Simulation summary

[rMS-RPBEl] Al2CO in I-42d: hole mass (harmonic mean over directions) = 1.289 m_e
[r2SCAN+rVV10] cubic ScHfRuNi in F-43m: volume = 16 Å³ per atom
[HSE06] tetragonal Nb4TiMo3 in P4/mmm: calculated band gap = 0.0 eV
[HISS] cubic ZrTaAl4 in F-43m: calculated band gap = 0.0 eV
[HSE06] Y2AlSi2 in Immm, +1% biaxial strain in the (001) plane, other dimensions held: calculated band gap = 0.0 eV
[rVV10] orthorhombic Sc4SeS3Cl4 in Fmm2: shear modulus (Hill average) = 20.79 GPa, Young's modulus (Hill average) = 51.71 GPa, highest zone-centre vibration of the computed cell = 327.5 cm⁻¹, energy of mixing from ScSCl and ScSeCl in the Pmmn structure = 4.018 meV/atom, Poisson's ratio (Hill average) = 0.243
[r2SCAN] tetragonal digallium pentatelluride in I4/m, under uniaxial strain of +1.2% in the [001] direction: energy relative to the unstrained cell = 0.864 meV/atom, uniaxial stress, positive in tension = 0.706 GPa
[r2SCAN] Co3PtSi8 in Pm-3m: volume = 13 Å³ per atom
[PBEsol] Cs2KMoBrF5 in I4mm: volume = 23 Å³ per atom
[WC] cubic boron arsenate in F-43m: volume = 16 Å³ per atom [observed: BAsO4 (P3121): volume 10.25 Å³/atom (diffraction)]
[r2SCAN+D3(BJ)] triclinic Rb2Sb2STe3 in P1 (remark: doubtful: it includes the strain energy of another functional's geometry): energy of formation = -0.7 eV per atom
[v2-sregTM] trigonal Zr3S4Te2 in P3m1: density of states within about 0.2 eV of the Fermi level = 0.242 states/eV per atom